{"formula": "ScGa2AlO6", "sg": "R3", "xc": "PW91", "theoretical smallest valence-to-conduction band gap at the same k-point [eV]": 3.704}
{"formula": "monoclinic ordered Sc0.5In0.25Al0.25N", "sg": "P2/m", "case": "under biaxial strain of -1.5% in the (001) plane", "xc": "GW (G0W0@PBE)", "theoretical smallest valence-to-conduction band gap at the same k-point [eV]": 2.595}
{"formula": "tetragonal ordered CaTi0.5Zr0.5O3", "sg": "P4/mmm", "xc": "LDA+U", "theoretical smallest valence-to-conduction band gap at the same k-point [eV]": 2.761}
{"formula": "monoclinic MgHfTa2O8", "sg": "P2", "case": "at the lattice parameters of MgTiTa2O8", "xc": "DFT-HSE06", "theoretical smallest valence-to-conduction band gap at the same k-point [eV]": 5.580}
{"formula": "trigonal ordered W0.5Mo0.5S1.5Se0.5", "sg": "P3m1", "xc": "r2SCAN+rVV10", "theoretical smallest valence-to-conduction band gap at the same k-point [eV]": 1.162}
{"formula": "tetragonal ordered Sn0.2Si0.3Ge0.5", "sg": "I-4m2", "xc": "WC", "remark": "doubtful: the gap is so narrow that the bands may be crossed or inverted", "theoretical smallest valence-to-conduction band gap at the same k-point [eV]": 0.080}
{"formula": "Na2SeO", "sg": "P-6m2", "xc": "GW (G0W0@PBE)", "theoretical smallest valence-to-conduction band gap at the same k-point [eV]": 1.457}
{"formula": "SrTiO3", "sg": "I4/mcm", "case": "on the lattice of SrZrO3", "measured": "unstrained SrTiO3 (perovskite, I4/mcm): band gap = 3.26 eV (single crystal, 3 K, optical absorption)", "xc": "DFT-PBEsol", "theoretical smallest valence-to-conduction band gap at the same k-point [eV]": 1.456}
{"formula": "monoclinic GeSi2O6", "sg": "C2", "xc": "RPBE", "theoretical smallest valence-to-conduction band gap at the same k-point [eV]": 5.285}
{"formula": "cubic SrCaSnZrO6", "sg": "F-43m", "xc": "DFT-PBEsol", "theoretical smallest valence-to-conduction band gap at the same k-point [eV]": 3.920}
{"formula": "cubic Cs2LiBiCl6", "sg": "Fm-3m", "case": "at 4 GPa", "xc": "r2SCAN+rVV10+SOC", "theoretical smallest valence-to-conduction band gap at the same k-point [eV]": 3.381}
{"formula": "tetragonal Ce3SnO8", "sg": "P4/mmm", "xc": "r2SCAN0", "theoretical smallest valence-to-conduction band gap at the same k-point [eV]": 3.681}
{"formula": "orthorhombic GeZrO3", "sg": "Amm2", "xc": "DFT-PBE", "theoretical smallest valence-to-conduction band gap at the same k-point [eV]": 3.042}
{"formula": "galena (PbS)", "sg": "Fm-3m", "case": "ε_[001] = +0.8%, uniaxial", "measured": "unstrained PbS (rocksalt, Fm-3m): smallest direct gap = 0.41 eV (300 K)", "xc": "GW (G0W0@PBEsol)", "theoretical smallest valence-to-conduction band gap at the same k-point [eV]": 0.773}
{"formula": "eulytite (Bi4Si3O12)", "case": "ε_[001] = +1.6%, uniaxial", "measured": "unstrained Bi4Si3O12 (I-43d): optical gap = 4.35 eV (single crystal, transmission cut-off wavelength)", "xc": "rev-vdW-DF2", "theoretical smallest valence-to-conduction band gap at the same k-point [eV]": 4.085}
{"formula": "GeTe", "sg": "P63mc", "xc": "DFT-r2SCAN", "theoretical smallest valence-to-conduction band gap at the same k-point [eV]": 1.351}
{"formula": "In2GaP3", "sg": "Imm2", "case": "-2.4% uniaxial strain along [001], other dimensions held", "xc": "HSE06@PBE", "theoretical smallest valence-to-conduction band gap at the same k-point [eV]": 1.709}
{"formula": "tetragonal Ca4Bi2O", "sg": "I4/mmm", "xc": "HSE06@PBE", "theoretical smallest valence-to-conduction band gap at the same k-point [eV]": 1.903}
{"formula": "palmierite-type Ba3Nb2O8", "sg": "R-3m", "case": "+1.5% uniaxial strain along [1-100]", "xc": "PW91", "theoretical smallest valence-to-conduction band gap at the same k-point [eV]": 4.771}
{"formula": "cubic BaFBr", "sg": "F-43m", "case": "at 4 GPa", "measured": "BaFBr (P4/nmm) at ambient pressure: optical gap = 7.6 eV (excitation spectrum threshold)", "xc": "DFT (LDA)", "theoretical smallest valence-to-conduction band gap at the same k-point [eV]": 5.552}
{"formula": "monoclinic YSc4InN6", "sg": "C2/m", "xc": "GW (G0W0@PBE)", "theoretical smallest valence-to-conduction band gap at the same k-point [eV]": 2.417}
{"formula": "orthorhombic BrF3", "sg": "Cmc2_1", "xc": "GW (G0W0@PBEsol)", "theoretical smallest valence-to-conduction band gap at the same k-point [eV]": 5.744}
{"formula": "tetragonal ordered In0.5Sc0.5N", "sg": "P-4m2", "case": "(001) biaxial strain, ε∥ = +1%, ε⊥ = 0", "xc": "revPBE", "theoretical smallest valence-to-conduction band gap at the same k-point [eV]": 1.984}
{"formula": "cubic Ge3As4", "sg": "I-43d", "case": "under biaxial strain of +0.8% in the (001) plane", "xc": "HSEsol", "theoretical smallest valence-to-conduction band gap at the same k-point [eV]": 0.212}
{"formula": "lithium niobate-type ZnGeO3", "xc": "DFT-r2SCAN", "theoretical smallest valence-to-conduction band gap at the same k-point [eV]": 2.380}
{"formula": "trigonal ordered In0.75Ga0.25Se0.75S0.25", "sg": "P3m1", "case": "under biaxial strain of +1.2% in the (0001) plane", "xc": "HSE06@PBE", "theoretical smallest valence-to-conduction band gap at the same k-point [eV]": 0.759}
{"formula": "trigonal Sn3TiS4Se4", "sg": "P3m1", "xc": "r2SCAN0", "theoretical smallest valence-to-conduction band gap at the same k-point [eV]": 1.944}
{"formula": "rhombohedral Na2HfMoO6", "sg": "R3", "xc": "DFT-PBE", "theoretical smallest valence-to-conduction band gap at the same k-point [eV]": 1.843}
{"formula": "tetragonal BaSnHf2O6", "sg": "P4/mmm", "case": "at 2 GPa", "xc": "DFT-HSE06", "theoretical smallest valence-to-conduction band gap at the same k-point [eV]": 4.238}
{"formula": "monoclinic ordered Ga0.5Al0.5N", "sg": "Pm", "case": "(010) biaxial strain, ε∥ = +2.4%, ε⊥ = 0", "xc": "HSE06@PBE", "theoretical smallest valence-to-conduction band gap at the same k-point [eV]": 3.778}
{"formula": "monoclinic Ge2OF2", "sg": "C2/m", "case": "(001) biaxial strain, ε∥ = -1.5%, ε⊥ = 0", "xc": "vdW-DF-cx", "theoretical smallest valence-to-conduction band gap at the same k-point [eV]": 3.103}
{"formula": "γ-InSe", "sg": "R3m", "case": "-2% uniaxial strain along [0001]", "measured": "unstrained InSe (rhombohedral, R3m): smallest direct gap = 1.35 eV", "xc": "HSE06@PBE", "remark": "doubtful: a single step from semilocal orbitals may not be sound here", "theoretical smallest valence-to-conduction band gap at the same k-point [eV]": 0.637}